the (110) Al₂AgTi surface [No. 99] (slab thickness = 10.5 Å) was studied in DFT-HSE06, where its calculated band gap equals 0.00 eV.

The (110) surface of FeBiO4 [I41md] (7.3 Å film) was studied in PBEsol+DMFT, where its calculated band gap equals 0.00 eV.

the (001) ordered RuGe₀.₅Si₀.₅ surface [No. 4] (slab thickness = 14.3 Å) was studied in TPSS, where its calculated band gap equals 0.00 eV. Experiment gives bulk RuGe0.5Si0.5 (alloy, P213) a band gap of 0.2 eV (electrical transport).

Zr6SnGeSi2 [Amm2] was studied in N12, where its calculated band gap equals 0.00 eV.

A sheet of Sb₂SSeTe [No. 12] (1L) was studied in HISS, where its calculated band gap equals 1.03 eV.

Within r2SCAN0, chalcopyrite BeSiAs₂ is found to have a calculated band gap of 2.47 eV.

A sheet of PtSn₂Se₆ [No. 162] (N = 4 layers) was studied in rVV10, where its calculated band gap equals 0.82 eV.

the (11-20) CdS surface [No. 160] (slab thickness = 8.2 Å) was studied in DFT-HSE06, where its calculated band gap equals 2.76 eV. In the lab, bulk CdS (hexagonal (greenockite)) shows a band gap of 2.42 eV (direct).